{"compound": "tetragonal ordered Sn₀.₅Ge₀.₂₅Si₀.₂₅", "space_group": "P4̄m2", "system": "-1% isotropic strain within the (001) plane", "method": "PBE+D3", "volume per atom [Å³ per atom]": 28.4}
{"compound": "orthorhombic La₂AuAl₃Si₃", "space_group": "Amm2", "system": "1 GPa", "method": "GGA-PBEsol", "volume per atom [Å³ per atom]": 21.1}
{"compound": "monoclinic ordered GaP₀.₂₅As₀.₇₅", "space_group": "Pc", "method": "GGA-PBEsol", "lattice parameter a [Å]": 6.861, "b-axis lattice constant [Å]": 7.925, "c lattice constant [Å]": 6.860, "volumetric mass density [g/cm^3]": 5.047, "mean nearest-neighbor separation [Å]": 2.401, "lattice angle β of the conventional cell [°]": 109.4}
{"compound": "hexagonal tantalum(III) nitride", "space_group": "P6₃/mmc", "method": "GGA-PBE", "volume per atom [Å³ per atom]": 10.8, "measured": "volume 9.89 Å³/atom (diffraction)"}
{"compound": "MnP-type nickel monosilicide", "system": "-1% isotropic strain within the (001) plane", "method": "GGA-PBE", "lattice parameter a [Å]": 5.139, "b-axis lattice constant [Å]": 3.324, "c lattice constant [Å]": 5.687, "volumetric mass density [g/cm^3]": 5.933, "mean nearest-neighbor separation [Å]": 2.282, "d_min(Si–first shell) [Å]": 2.282, "measured": "NiSi (Pnma): a = 5.18, b = 3.34, c = 5.62 Å (diffraction, on the paper's own axes); unstrained NiSi (Pnma): density 5.93 g/cm³"}
{"compound": "WC-type niobium(III) nitride", "method": "r²SCAN", "volume per atom [Å³ per atom]": 10.9, "measured": "volume 10.44 Å³/atom (diffraction)"}
{"compound": "4H-carborundum", "system": "-1.5% isotropic strain within the (0001) plane", "method": "LDA", "elastic strain energy [meV per atom]": 10.02, "direction-averaged in-plane stress σip (positive for tension) [GPa]": -9.895}
{"compound": "trigonal TiCrC", "space_group": "P3m1", "system": "constrained to the TiWC lattice", "method": "GGA-PBE", "net magnetic moment μ [μ_B/atom]": 0.27}